{"formula": "hexagonal HfB₂", "measured": "volume 9.90 Å³/atom (diffraction)", "xc": "HSE06", "average volume per atom [Å^3/atom]": 9.9}
{"formula": "Hf3NbN3", "sg": "R3m", "xc": "optB88-vdW", "electronic density of states near the Fermi level (within about 0.2 eV) [states/eV per atom]": 0.457}
{"formula": "Ag₃C₃N₃TeS₂", "sg": "Cm", "xc": "r2SCAN", "average volume per atom [Å^3/atom]": 24.7}
{"formula": "Ni₄Ga₄SiGe", "sg": "C2/m", "xc": "PBEsol", "electronic density of states near the Fermi level (within about 0.4 eV) [states/eV per atom]": 0.297, "Voigt–Reuss–Hill shear modulus [GPa]": 70.94, "Young's modulus E in the Hill approximation [GPa]": 182.4, "highest Γ-point phonon frequency of the simulation cell [cm⁻¹]": 362.0, "mixing energy relative to Ni₂Ga₂Ge and Ni₂Ga₂Si in the P3̄m1 structure [meV atom⁻¹]": 1.420, "Poisson's ratio (Voigt–Reuss–Hill average)": 0.286}
{"formula": "TaFePtPd", "sg": "I4̄m2", "case": "+2% equibiaxial strain in (001)", "xc": "PET-OMat-S (machine-learned potential)", "remark": "without LO-TO splitting", "highest phonon wavenumber at q = 0 (without LO–TO splitting) [cm⁻¹]": 187}
{"formula": "TaCoNiCu", "sg": "Pmmm", "case": "at the lattice parameters of TaRuNiCu", "xc": "r2SCAN", "avg. NN distance rNN [Å]": 2.579, "mean Co-site bond distance (CN = 12) [Å]": 2.658}
{"formula": "Ba2HFBr2", "sg": "P-4m2", "xc": "optB88-vdW", "E_f [eV/atom]": -2.75}
{"formula": "Cs₃RbAu₂P₂", "sg": "Pm", "xc": "rev-vdW-DF2", "calculated band-gap energy [eV]": 0.70}
{"formula": "CaCoPH", "sg": "R3̄m", "xc": "PBEsol", "lowest optical phonon frequency at Γ (imaginary shown as negative) [cm⁻¹]": 98.12}
{"formula": "Sr₂HfO₄", "sg": "Pbam", "xc": "PBEsol", "average volume per atom [Å^3/atom]": 14.6}
{"formula": "La₃AsS₂", "sg": "Immm", "xc": "r2SCAN", "mass per unit volume [g/cm^3]": 5.706, "avg. NN distance rNN [Å]": 2.992, "unit-cell parameter a [Å]": 4.249, "length of lattice vector b [Å]": 5.999, "c-axis lattice parameter [Å]": 12.69, "mean La-site bond distance (CN = 6) [Å]": 2.998}
{"formula": "Cd2Pb3S3Se2", "sg": "Imm2", "xc": "PET-OMAD-S (machine-learned potential)", "average volume per atom [Å^3/atom]": 31.9}